{"compound": "B2 RuZr", "space_group": "Pm-3m, No. 221", "method": "DFT (PBE)", "enthalpy of formation [eV/atom]": -0.65, "lab value": "formation enthalpy -137 kJ/mol, or -0.712 eV/atom (calorimetry)"}